compound; symmetry; system; method; mean atomic volume [Å^3/atom]; measured
TaCoNi2Al4; P4/mmm; -; DFT-PBEsol; 12.9; -
tetragonal PbCd4S5 (lead cadmium sulfide); I4/mmm; -; DFT-r2SCAN; 21.6; -
hexagonal intermetallic FeCoPt2Ni2; P-6m2; at 4 GPa; SevenNet-l3i5 (machine-learned potential); 12.5; -
tetragonal TaNi2Si2 (tantalum nickel silicide); I4/mmm; -; TM; 12.6; -
orthorhombic CSe2; Cmce; at 2 GPa; rVV10; 24.1; -
Mg2Hg2Zn3CuS8; Pm; -; DFT-PBEsol; 21.1; -
Ba3Mg2Cu2Sb4; P-3m1; -; vdW-DF3-opt2; 30.0; -
rhombohedral CsPbBr3 (cesium lead bromide); R-3c; -; MACE-MPA-0 (machine-learned potential); 42.6; CsPbBr3 (Pnma): volume 39.83 Å³/atom (diffraction)
orthorhombic intermetallic LaZn2; Imma; -0.75% equibiaxial strain in (010); DFT-PBEsol; 20.8; unstrained LaZn2 (Imma): volume 23.00 Å³/atom (diffraction)
triclinic SeS; P1; +3% equibiaxial strain in (001); PET-MAD-S 1.6+D3(BJ) (machine-learned potential); 28.2; -
BaNiF6; R-3m; +4.5% biaxial strain in the (0001) plane; DFT-r2SCAN; 14.4; -
tetragonal intermetallic ZrNb2Al4; I4/mmm; -; DFT-PBEsol; 17.3; -
Fe4ZnGa3; R-3m; -; DFT-PBEsol; 11.7; -
monoclinic intermetallic Ag4CuNiSn2; Pm; -; PET-OMat-S (machine-learned potential); 17.6; -
tetragonal MgNaAsO4; I-4; -; HSEsol; 15.0; -
tetragonal Ca4Zr3TiO12 (calcium zirconium titanium oxide); P4/mmm; at 2 GPa; PET-OMAD-S (machine-learned potential); 13.0; -